First-principles data

Q: What does vdW-DF give for LiAl2 (Fm-3m)?
A: The mean atomic volume is 19.4 Å³ per atom.

Q: What does r2SCAN meta-GGA give for ZrPdCu (I4mm)?
A: The mean atomic volume is 16.3 Å³ per atom.

Q: What does DFT (PBEsol) give for Ta (Im-3m)?
A: The mean atomic volume is 17.7 Å³ per atom.
Measurements on it find a volume of 18.01 Å³/atom (diffraction).

Task: estimate the DFT (PBEsol) result for K3F2Br (Immm).
Answer: mean atomic volume 24.8 Å³ per atom